Computed values

1. gamma-InSe in R3m, sheet, 1 layer: r²SCAN+D3(BJ) ionization potential 6.30 eV
2. SrBiO₂I in Cmcm, (100) slab, 5.9 Å thick layer: r2SCAN meta-GGA ionization potential 6.56 eV
3. InBP₂ in R3m, (11-20) slab, 7.3 Å thick layer: PBE+D3(BJ) ionization potential 4.99 eV
4. HfZr2Se6 in C2/m, sheet, 1 layer: HSE06@PBE ionization potential 5.92 eV
5. SnSi3CGe3 in Cm, (010) surface, 3.8 Å film: DFT (PBEsol) ionization potential 4.95 eV
6. wurtzite CdS in P63mc, (10-10) surface, 3.6 Å film: DFT (PBE) ionization potential 5.68 eV [expt.: CdS (P63mc): ionisation energy = 7.26 eV (photoemission)]
7. wolframite-type ScTaO₄, (001) slab, 5.1 Å thick layer: DFT-LDA ionization potential 7.16 eV
8. orthorhombic MgGeN2 in Pna21, (100) surface, 13.7 Å film: PBE0@PBE ionization potential 6.15 eV
9. Cd2ZnSeTe2 in Imm2, (010) surface, 8.8 Å film: DFT (PBEsol) ionization potential 5.22 eV
10. In₂CTe in R3m, (11-20) slab, 7.9 Å thick layer: PBEsol+D3(BJ) ionization potential 4.76 eV
11. ordered In₀.₅Ga₀.₅As in C2, (100) slab, 21.1 Å thick layer: DFT (PBE) ionization potential 4.86 eV
12. Bi2O3 in R-3c, (0001) surface, 6.9 Å film: PBE+D3(BJ) ionization potential 3.97 eV